Formula; Symmetry; System; observed; Functional; V/N [A^3/atom]
SnSi3O8; No. 12; uniaxially strained by -2% along [010]; -; rigid-ion Morse (force field); 9.1
InGa2Sb3; Imm2; -; -; PET-OMat-S (machine-learned potential); 32.1
hcp nickel; -; (0001)-plane biaxial strain: +3%; unstrained Ni (Fm-3m): volume 10.94 Å³/atom (diffraction); revPBE; 11.4
1T-HfSe2; P-3m1; -3% biaxial strain in the (0001) plane; -; LDA; 22.1
KTi2CP; P4mm; -0.75% biaxial strain in the (110) plane; -; PBEsol; 21.2
YbNaS2; No. 166; uniaxially strained by -1% along [0001]; unstrained YbNaS2 (R-3m): volume 22.07 Å³/atom (diffraction); LAK; 21.8
BiSb3Se6; No. 160; -; -; LDA; 25.9
MnCr2O4 (manganese(II) chromite); No. 216; (001)-plane biaxial strain: -1%; unstrained MnCr2O4 (Fd-3m): volume 10.72 Å³/atom (diffraction); SevenNet-0 (machine-learned potential); 11.3
AgMgB2; No. 187; pressure: 6 GPa; -; PBE; 12.2
GaAl3N4; Pm; Pm order with 42% unlike pairs; -; PET-MAD-S 1.6 (machine-learned potential); 10.7
FePtPdNi; Pmmm; +2% uniaxial strain along [010]; -; MACE-MPA-0 (machine-learned potential); 13.8
TiZrMg2O6; No. 25; -; -; PBEsol; 13.1
Mo2VSi6; No. 69; (100)-plane biaxial strain: -1.5%; -; MACE-MPA-0 (machine-learned potential); 13.0
BaCaTi2O6; Fm-3m; +3% biaxial strain in the (110) plane; -; rigid-ion Morse (force field); 12.7
trigonal tellurium; -; -; volume 33.77 Å³/atom (diffraction); r2SCAN; 35.9
L12 Ni3Ge; -; -; -; LDA; 10.6